First-principles data

When Ru₂Cu [P-3m1] (using the Ru₂Ir cell parameters) is calculated with DFT (PBEsol), the average nearest-neighbor distance ⟨dNN⟩ is 2.614 Å and the mean bond length between the Cu site and its 12 nearest neighbours is 2.702 Å.

We ran DFT (PBE) on beta-SiC and found that its calculated band-gap energy is 1.4 eV. Measurements on SiC (F-43m) find a band gap of 2.4 eV (3C, zincblende, 298 K).

When rock-salt LiBr [Fm-3m] (at 10 GPa) is calculated with DFT (PBE), the V/N is 17 Å³/atom. Experimentally, LiBr (Fm-3m) at ambient pressure has a volume of 20.81 Å³/atom (diffraction).

When Ta₂VCN₂ [Amm2] is calculated with DFT (PBEsol), the min. optical phonon freq. at Γ (imag. as negative) is 176.0 cm⁻¹, the electron-phonon mass enhancement parameter λ is 0.270 and the mean free path of electrons at room temperature is 9.975 nm.

We ran rSCAN on MgAg₂Cd [Fm-3m] and found that its density of states within about 0.2 eV of the Fermi energy is 0.256 states/eV per atom and its ⟨vF⟩ is 14.17 10⁵ m/s.

When AlB2-type HfB₂ [P6/mmm] is calculated with DFT (PBEsol), the heat of formation is -1.1 eV/atom. Experimentally, it has a formation enthalpy of -335.98 kJ/mol (AlB2 type, 298 K).

When Zr2CN [P4/mmm] is calculated with PET-OMAD-S (machine-learned potential) (remark: without LO-TO splitting), the ω_max(Γ) is 545 cm⁻¹.

We ran GW (G0W0 from PBE) on hexagonal Li₃P (+1.5% biaxial strain in (11-20), no Poisson relaxation) and found that its calculated band-gap energy is 1.5 eV.

We ran PET-OMAD-S (machine-learned potential) on Ag₃Au [Fm-3m] (using the Li₃Au cell parameters) and found that its c11 is 223.2 GPa, its c12 is 239.9 GPa and its c44 is 118.0 GPa.

We ran PET-OMat-S (machine-learned potential) on TiF2 [Fm-3m] and found that its min. optical phonon freq. at Γ (imag. as negative) is 283.3 cm⁻¹.

When Ta2GaC MAX phase [P63/mmc] is calculated with DFT (PBEsol), the V/N is 14 Å³/atom.

When rutile GeO₂ [P4₂/mnm] (-1.2% (001) biaxial strain) is calculated with DFT (PBE), the V/N is 10 Å³/atom. Experimentally, unstrained GeO2 (P42/mnm) has a volume of 9.21 Å³/atom (diffraction).

When Al₂BAs₃ [P3m1] is calculated with GW (G0W0 from PBE), the calculated band-gap energy is 1.0 eV.

When B2 MgAu is calculated with EAM (force field) (remark: without LO-TO splitting), the ω_max(Γ) is 255 cm⁻¹.

We ran DFT (PBEsol) on L12 TaCo₃ [Pm-3m] (uniaxially strained by +1% along [001]) and found that its density is 12.80 g/cc, its average nearest-neighbor distance ⟨dNN⟩ is 2.530 Å, its minimum first-shell distance around Ta is 2.530 Å, its maximum first-shell Ta–neighbour separation r_max is 2.547 Å and its mean lateral strain ε_lat is -0.322 %. As measured, unstrained TaCo3 (α, Cu3Au type, Pm-3m) has a density of 12.25 g/cm³ (X-ray density, metastable phase, X-ray diffraction).

We ran revPBE on B2 TiOs [Pm-3m] and found that its calculated band-gap energy is 0.0 eV. In experiments on it, the band gap is 0 eV (B2, a metal, no gap).

When LaHg₂ [P6/mmm] is calculated with DFT (PBEsol), the Debye temperature from elastic constants is 176.3 K.

We ran DFT (PBEsol) on LaYO₃ [P3m1] and found that its V/N is 15 Å³/atom.

We ran PET-OMAD-S (machine-learned potential) on LaPd [Cmcm] (remark: doubtful: it relaxed to a cell whose proportions differ from the given one's by over 8%) and found that its VRH shear modulus G is 9.41 GPa, its E_Hill is 26.89 GPa, its ν (Hill average) is 0.429, its longitudinal sound velocity vl (polycrystalline) is 3.022 km s⁻¹, its shear sound speed (polycrystalline) is 1.067 km s⁻¹ and its Debye temperature from elastic constants is 124.0 K.

When ScInGaN₃ [P3m1] is calculated with PET-MAD-S 1.6+D3(BJ) (machine-learned potential), the c44 is 102.1 GPa, the ν (Hill average) is 0.288, the longitudinal sound velocity vl (polycrystalline) is 7.344 km s⁻¹, the shear sound speed (polycrystalline) is 4.005 km s⁻¹ and the Debye temperature from elastic constants is 599.3 K.

We ran WC on rock-salt YS [Fm-3m] (uniaxially strained by +2% along [110]) and found that its density of states within about 0.2 eV of the Fermi energy is 0.435 states/eV per atom, its ⟨vF⟩ is 8.929 10⁵ m/s, its polarization-averaged intraband plasma energy is 6.899 eV and its ⟨ρλ⟩ (orientational average) is 9.885 10⁻¹⁶ Ω m².

We ran Stillinger-Weber (force field) on wurtzite CdS [P6₃mc] (+1.5% (0001) biaxial strain) and found that its E_strained − E_unstrained is 4.713 meV per atom and its direction-averaged in-plane stress σip (positive for tension) is 1.984 GPa.

We ran DFT (PBEsol) on HfTiN₂ [P4/nmm] (superlattice period 2 + 2) and found that its V/N is 11 Å³/atom.

When AuPd₂In [P3m1] is calculated with rVV10, the density of states within about 0.2 eV of the Fermi energy is 0.564 states/eV per atom and the ⟨vF⟩ is 5.079 10⁵ m/s.

We ran PET-OMAD-S (machine-learned potential) on Sc₂Al [P6₃/mmc] and found that its V/N is 21 Å³/atom.

We ran SevenNet-0 (machine-learned potential) on Hf₂CN [R3m] and found that its V/N is 15 Å³/atom.

We ran DFT (LDA) on NbMoSi4 [Cmmm] and found that its V/N is 14 Å³/atom.

When wurtzite BN (-0.8% (11-20) biaxial strain) is calculated with GFN1-xTB (tight binding), the V/N is 6 Å³/atom. Experiment gives unstrained BN (F-43m) a volume of 5.91 Å³/atom (diffraction).

We ran DFT (PBE) on rock-salt NbC (+1% (001) biaxial strain) and found that its V/N is 11 Å³/atom. In the lab, unstrained NbC (Fm-3m) shows a volume of 11.16 Å³/atom (diffraction).

We ran DFT (PBE) on PbSnSe₂ [R-3m] and found that its V/N is 29 Å³/atom.

When cristobalite-type BPO₄ (under 4.5 GPa) is calculated with DFT (PBEsol), the V/N is 10 Å³/atom. In experiments on BPO4 (I-4) at ambient pressure, the volume is 10.38 Å³/atom (diffraction).

We ran DFT (PBEsol) on TiSi₂C₃ [P3m1] (remark: doubtful) and found that its static relative permittivity is 17.